compound; symmetry; case; method; remark; result; expt.
silica; I4_1/amd, no. 141; -; r2SCAN+D4; -; volume 8 Å³ per atom; SiO2 (P3221): volume = 12.55 Å³/atom (diffraction)
ordered Hf0.5Ti0.5N; P-3m1, no. 164; -; DFT (PBE); -; "density of states at the Fermi level 0.416 states/eV per atom; mean Fermi velocity 4.079 10⁵ m/s"; -
EuHfKNbO6; F-43m, no. 216; -; LAK; doubtful: it includes the strain energy of another functional's geometry; formation energy -3.2 eV per atom; -
rock-salt calcium oxide; -; at 0.5 GPa; DFT (PBE); -; volume 14 Å³ per atom; CaO (Fm-3m) at ambient pressure: volume = 13.92 Å³/atom (298 K, diffraction)